tetragonal Nb1 Pd12 Sb2 Zr1 (space group I4/mmm), uniaxially strained by +1.6% along [100]; r²SCAN; lattice parameter c 7.885 angstrom; ρ_calc 11.04 g/cm^3; average nearest-neighbor distance 2.777 angstrom; distance from zirconium to the closest atom in its first coordination shell 2.796 angstrom; longest center-to-vertex distance in the Zr coordination polyhedron 2.862 angstrom; mean strain normal to the load axis -0.579 %
tetragonal S4 V5 (space group I4/m), (100) in-plane biaxial strain of +2.4%; r²SCAN; lattice parameter c 3.244 angstrom; ρ_calc 4.898 g/cm^3; average nearest-neighbor distance 2.357 angstrom; distance from vanadium to the closest atom in its first coordination shell 2.324 angstrom; longest center-to-vertex distance in the V coordination polyhedron 2.635 angstrom; εzz (z normal to the (100) plane) -2.104 %; vs experiment: unstrained S4 V5 (I4/m): a = 8.988, c = 3.224 Å (diffraction)
TaRuCo2 (space group P4/mmm), +1.2% uniaxial strain along [100]; r²SCAN; lattice parameter c 3.690 angstrom; ρ_calc 13.02 g/cm^3; average nearest-neighbor distance 2.607 angstrom; distance from cobalt to the closest atom in its first coordination shell 2.607 angstrom; longest center-to-vertex distance in the Co coordination polyhedron 2.631 angstrom; mean strain normal to the load axis -0.447 %
hexagonal Bi1 Co1 Sb1 Y6 (space group P-6), (10-10) in-plane biaxial strain of +3%; r²SCAN; lattice parameter c 4.241 angstrom; ρ_calc 6.015 g/cm^3; average nearest-neighbor distance 3.038 angstrom; distance from antimony to the closest atom in its first coordination shell 3.217 angstrom; longest center-to-vertex distance in the Sb coordination polyhedron 3.361 angstrom; εzz (z normal to the (10-10) plane) -2.519 %
kesterite Cu2ZnSnSe4, uniaxially strained by -2% along [100]; r²SCAN; lattice parameter c 11.47 angstrom; ρ_calc 5.657 g/cm^3; average nearest-neighbor distance 2.437 angstrom; distance from zinc to the closest atom in its first coordination shell 2.460 angstrom; longest center-to-vertex distance in the Zn coordination polyhedron 2.460 angstrom; mean strain normal to the load axis 0.777 %; vs experiment: unstrained Cu2ZnSnSe4 (I-4): a = 5.695, c = 11.342 Å (295 K, neutron powder Rietveld refinement); unstrained Cu2ZnSnSe4 (tetragonal, I-4): density = 5.68 g/cm³ (experimental)
tetragonal Al4 Ga1 N5 (space group I4/m), uniaxially strained by -1.5% along [100]; HSE; lattice parameter c 4.090 angstrom; ρ_calc 4.911 g/cm^3; average nearest-neighbor distance 1.994 angstrom; distance from aluminum to the closest atom in its first coordination shell 1.974 angstrom; longest center-to-vertex distance in the Al coordination polyhedron 2.049 angstrom; mean strain normal to the load axis 0.415 %
In3Bi3Se7S (space group R3m), +2.25% biaxial strain in the (11-20) plane; r²SCAN; lattice parameter c 20.89 angstrom; ρ_calc 6.035 g/cm^3; average nearest-neighbor distance 2.745 angstrom; distance from selenium to the closest atom in its first coordination shell 2.689 angstrom; longest center-to-vertex distance in the Se coordination polyhedron 3.025 angstrom
tetragonal Se2 Te1 Zn3 (space group I-4m2), uniaxially strained by +3% along [100]; HSE; lattice parameter c 17.18 angstrom; ρ_calc 5.272 g/cm^3; average nearest-neighbor distance 2.516 angstrom; distance from selenium to the closest atom in its first coordination shell 2.488 angstrom; longest center-to-vertex distance in the Se coordination polyhedron 2.516 angstrom; mean strain normal to the load axis -0.885 %
orthorhombic Ag3 F6 K1 (space group Cmmm); r²SCAN (remark: doubtful); lattice parameter c 3.584 angstrom
hexagonal In1 Pt1 U1 (space group P-62m), (10-10) in-plane biaxial strain of +3%; GGA-PBEsol; lattice parameter c 4.252 angstrom; ρ_calc 14.15 g/cm^3; average nearest-neighbor distance 2.827 angstrom; distance from uranium to the closest atom in its first coordination shell 2.971 angstrom; longest center-to-vertex distance in the U coordination polyhedron 3.421 angstrom; εzz (z normal to the (10-10) plane) -3.493 %; vs experiment: unstrained In1 Pt1 U1 (Fe2P type, P-62m): c = 4.058 Å
hexagonal Ge1 Ni2 (space group P63/mmc), uniaxially strained by -0.8% along [11-20]; r²SCAN; lattice parameter c 5.035 angstrom; ρ_calc 9.151 g/cm^3; average nearest-neighbor distance 2.368 angstrom; distance from germanium to the closest atom in its first coordination shell 2.293 angstrom; longest center-to-vertex distance in the Ge coordination polyhedron 2.650 angstrom; mean strain normal to the load axis 0.333 %; vs experiment: unstrained Ge1 Ni2 (NiAs type, P63/mmc): a = 3.95, c = 5.04 Å
r-TiAl2, (100) in-plane biaxial strain of -2.4%; r²SCAN; lattice parameter c 23.57 angstrom; ρ_calc 3.714 g/cm^3; average nearest-neighbor distance 2.684 angstrom; distance from titanium to the closest atom in its first coordination shell 2.667 angstrom; longest center-to-vertex distance in the Ti coordination polyhedron 2.988 angstrom; εzz (z normal to the (100) plane) 1.537 %; vs experiment: unstrained TiAl2 (HfGa2 type, I41/amd): a = 3.976, c = 24.36 Å; unstrained TiAl2 (I41/amd): density = 3.512 g/cm³ (X-ray density)
hexagonal B1 I3 (space group P63/m); HSE06+D3 (remark: doubtful: two programs disagree under rev-vdW-DF2); lattice parameter c 7.701 angstrom; vs experiment: a = 7, c = 7.46 Å (hexagonal, powder, Debye-Scherrer X-ray diffraction)
rhombohedral Cr1 Hf2 Mn3 (space group R-3m), (10-10) in-plane biaxial strain of -1.2%; GGA-PBEsol; lattice parameter c 11.55 angstrom; ρ_calc 11.58 g/cm^3; average nearest-neighbor distance 2.528 angstrom; distance from chromium to the closest atom in its first coordination shell 2.397 angstrom; longest center-to-vertex distance in the Cr coordination polyhedron 2.409 angstrom; εzz (z normal to the (10-10) plane) 1.236 %
tetragonal Au2 Bi1 In1 (space group P4/mmm), uniaxially strained by -1.5% along [100]; r²SCAN; lattice parameter c 5.805 angstrom; ρ_calc 12.19 g/cm^3; average nearest-neighbor distance 2.902 angstrom; distance from gold to the closest atom in its first coordination shell 2.902 angstrom; longest center-to-vertex distance in the Au coordination polyhedron 2.903 angstrom; mean strain normal to the load axis 0.734 %
Ti4MoCu3 (space group P4/mmm), -2.4% uniaxial strain along [100]; r²SCAN; lattice parameter c 12.18 angstrom; ρ_calc 6.735 g/cm^3; average nearest-neighbor distance 2.669 angstrom; distance from copper to the closest atom in its first coordination shell 2.660 angstrom; longest center-to-vertex distance in the Cu coordination polyhedron 3.164 angstrom; mean strain normal to the load axis 0.943 %
Ti4AlN3 (space group P63/mmc), +3% biaxial strain in the (10-10) plane; r²SCAN; lattice parameter c 24.09 angstrom; ρ_calc 4.596 g/cm^3; average nearest-neighbor distance 2.187 angstrom; distance from nitrogen to the closest atom in its first coordination shell 2.060 angstrom; longest center-to-vertex distance in the N coordination polyhedron 2.173 angstrom; εzz (z normal to the (10-10) plane) -1.448 %; vs experiment: unstrained Ti4AlN3 (P63/mmc): c = 23.381 Å (powder, X-ray diffraction); unstrained Ti4AlN3 (hexagonal, P63/mmc): density = 4.77 g/cm³ (calculated from lattice parameters)
tetragonal Au4 W1 (space group I4/m), uniaxially strained by -2% along [100]; r²SCAN; lattice parameter c 4.211 angstrom; ρ_calc 18.96 g/cm^3; average nearest-neighbor distance 2.809 angstrom; distance from tungsten to the closest atom in its first coordination shell 2.814 angstrom; longest center-to-vertex distance in the W coordination polyhedron 2.916 angstrom; mean strain normal to the load axis 0.955 %
rhombohedral Cl2 F1 La1 (space group R3m); HSE06+D3 (remark: doubtful: two programs disagree under rev-vdW-DF2); lattice parameter c 19.59 angstrom
tetragonal Al3 Co2 Cu1 (space group P4/mmm), (100) in-plane biaxial strain of -0.75%; r²SCAN; lattice parameter c 8.794 angstrom; ρ_calc 6.216 g/cm^3; average nearest-neighbor distance 2.458 angstrom; distance from cobalt to the closest atom in its first coordination shell 2.438 angstrom; longest center-to-vertex distance in the Co coordination polyhedron 2.452 angstrom; εzz (z normal to the (100) plane) 0.635 %
tetragonal Al1 Rh2 W1 (space group P4/mmm), (100) in-plane biaxial strain of -1%; r²SCAN; lattice parameter c 6.905 angstrom; ρ_calc 12.63 g/cm^3; average nearest-neighbor distance 2.592 angstrom; distance from tungsten to the closest atom in its first coordination shell 2.731 angstrom; longest center-to-vertex distance in the W coordination polyhedron 2.840 angstrom; εzz (z normal to the (100) plane) 0.639 %
trigonal Ir1 Li1 Se2 (space group P-3m1), external pressure of 4 GPa; GGA-PBEsol (remark: doubtful); lattice parameter c 5.401 angstrom
rhombohedral Au1 O2 Sb1 (space group R-3m); r²SCAN (remark: doubtful); lattice parameter c 18.29 angstrom; average nearest-neighbor distance 2.099 angstrom
hexagonal Cu1 Gd1 Si1 (space group P63/mmc), (10-10) in-plane biaxial strain of -4.5%; GGA-PBEsol; lattice parameter c 7.204 angstrom; ρ_calc 7.963 g/cm^3; average nearest-neighbor distance 2.525 angstrom; distance from copper to the closest atom in its first coordination shell 2.327 angstrom; longest center-to-vertex distance in the Cu coordination polyhedron 2.420 angstrom; εzz (z normal to the (10-10) plane) 2.938 %
tetragonal Ag1 In4 (space group I41/a); GGA-PBEsol (remark: doubtful); lattice parameter c 12.61 angstrom
tetragonal Al2 C1 Sc4 Si1 Zr2 (space group I4/mmm), uniaxially strained by -1.2% along [100]; r²SCAN; lattice parameter c 9.542 angstrom; ρ_calc 3.629 g/cm^3; average nearest-neighbor distance 2.456 angstrom; distance from scandium to the closest atom in its first coordination shell 2.204 angstrom; longest center-to-vertex distance in the Sc coordination polyhedron 2.474 angstrom; mean strain normal to the load axis 0.324 %
rhombohedral F6 K1 Rh1 (space group R-3), (10-10) in-plane biaxial strain of +1%; r²SCAN; lattice parameter c 7.272 angstrom; ρ_calc 3.724 g/cm^3; average nearest-neighbor distance 1.987 angstrom; distance from potassium to the closest atom in its first coordination shell 2.789 angstrom; longest center-to-vertex distance in the K coordination polyhedron 2.977 angstrom; εzz (z normal to the (10-10) plane) -0.946 %; vs experiment: unstrained F6 K1 Rh1 (R-3): c = 7.36 Å (powder XRD)
tetragonal Ni6 Si1 V1 (space group P4/mmm), uniaxially strained by -0.8% along [100]; r²SCAN; lattice parameter c 6.978 angstrom; ρ_calc 8.417 g/cm^3; average nearest-neighbor distance 2.458 angstrom; distance from silicon to the closest atom in its first coordination shell 2.453 angstrom; longest center-to-vertex distance in the Si coordination polyhedron 2.469 angstrom; mean strain normal to the load axis 0.299 %
rhombohedral F1 H6 N1 Si1 (space group R3m), external pressure of 0.5 GPa; HSE06+D3 (remark: doubtful: two programs disagree under rev-vdW-DF2); lattice parameter c 15.09 angstrom; distance from hydrogen to the closest atom in its first coordination shell 1.052 angstrom
Ba5AuZn4 (space group P4/mmm), +0.75% uniaxial strain along [100]; r²SCAN; lattice parameter c 20.51 angstrom; ρ_calc 5.671 g/cm^3; average nearest-neighbor distance 3.503 angstrom; distance from gold to the closest atom in its first coordination shell 3.472 angstrom; longest center-to-vertex distance in the Au coordination polyhedron 3.472 angstrom; mean strain normal to the load axis -0.193 %
rhombohedral Mg4 O7 Zn3 (space group R3m), (11-20) in-plane biaxial strain of -3%; r²SCAN; lattice parameter c 49.72 angstrom; ρ_calc 5.287 g/cm^3; average nearest-neighbor distance 2.047 angstrom; distance from oxygen to the closest atom in its first coordination shell 2.034 angstrom; longest center-to-vertex distance in the O coordination polyhedron 2.133 angstrom; εzz (z normal to the (11-20) plane) 2.041 %
Ba3SrGe2O6 (space group P-3m1), -2% biaxial strain in the (10-10) plane; HSE; lattice parameter c 6.867 angstrom; ρ_calc 5.577 g/cm^3; average nearest-neighbor distance 2.128 angstrom; distance from oxygen to the closest atom in its first coordination shell 1.839 angstrom; longest center-to-vertex distance in the O coordination polyhedron 1.845 angstrom; εzz (z normal to the (10-10) plane) 2.874 %